DFT results

DFT (PBEsol) run on Ba3SrNb2O9 in P-3m1, +1% uniaxial strain along [0001] finished: volume per atom = 15.6 Å³/atom [measured: unstrained Ba3SrNb2O9 (P63/mmc): volume 16.33 Å³/atom (diffraction)]
PET-OMAD-S (machine-learned potential) run on In3B3P4As2 in Cm finished: volume per atom = 18.7 Å³/atom
PBE+D3(BJ)-ATM run on phosphorus(III) oxide (P2O3) in P-3m1 finished: volume per atom = 16.6 Å³/atom [measured: P2O3 (P21/m): volume 16.60 Å³/atom (diffraction)]
DFT (PBE) run on TiNb3 in P2/m finished: volume per atom = 17.9 Å³/atom
DFT (LDA) run on Cr2In in I4/mmm finished: volume per atom = 13.8 Å³/atom
optB88-vdW run on WSSe in P-6m2, at 4.5 GPa finished: volume per atom = 18.5 Å³/atom
MACE-MPA-0 (machine-learned potential) run on CoPdNiSi6 in P3m1 finished: volume per atom = 14.2 Å³/atom
DFT (LDA) run on NbMo3S8 in P-6m2 finished: volume per atom = 17.3 Å³/atom
DFT (r2SCAN) run on Sr3As4 in Fdd2 finished: volume per atom = 28.8 Å³/atom [measured: volume 28.30 Å³/atom (diffraction)]
PW91 run on In3GaAsSb3 in Pmm2 finished: volume per atom = 33.5 Å³/atom
DFT (LDA) run on NbMoS4 in R3m, +1.6% uniaxial strain along [1-100] finished: volume per atom = 17.4 Å³/atom
rigid-ion Morse (force field) run on TiSnO4 in Pnc2 finished: volume per atom = 11.1 Å³/atom
PET-OMat-S (machine-learned potential) run on Mg5Hg3S4Se4 in R3m finished: volume per atom = 26.4 Å³/atom
PBE+D3(BJ) run on SnGeSi2O8 in C2, +1.6% uniaxial strain along [100] finished: volume per atom = 13.9 Å³/atom
GFN1-xTB (tight binding) run on InAl2As3 in P3m1, -3% biaxial strain in the (0001) plane finished: volume per atom = 22.4 Å³/atom
PBE+D3(BJ) run on Sn3S5Se in P3m1 finished: volume per atom = 23.0 Å³/atom
GFN1-xTB (tight binding) run on ordered W0.25Mo0.75S2 in P-6m2 (remark: doubtful: it relaxed to a cell whose proportions differ from the given one's by over 8%) finished: volume per atom = 17.6 Å³/atom
DFT (PBEsol) run on SnSi11 in C222, -1.5% biaxial strain in the (001) plane finished: volume per atom = 15.7 Å³/atom
SevenNet-0 (machine-learned potential) run on ScBi2AlO6 in R3 finished: volume per atom = 12.7 Å³/atom
MEAM (force field) run on aluminium nitride (AlN) in F-43m, +1.6% uniaxial strain along [111] finished: volume per atom = 10.5 Å³/atom [measured: unstrained AlN (P63mc): volume 10.43 Å³/atom (diffraction)]
DFT (LDA) run on δ-titanium(II) hydride, -1.2% uniaxial strain along [111] finished: volume per atom = 6.8 Å³/atom [measured: unstrained TiH2 (Fm-3m): volume 7.25 Å³/atom (diffraction)]
DFT (PBE) run on TiTaAl2 in Pmmm, at 1.5 GPa finished: volume per atom = 16.4 Å³/atom
rev-vdW-DF2 run on Pb5Se3Te2 in C2/m finished: volume per atom = 32.7 Å³/atom
PET-OMat-S (machine-learned potential) run on W3Ni2Al4 in C222, at 2.5 GPa finished: volume per atom = 14.2 Å³/atom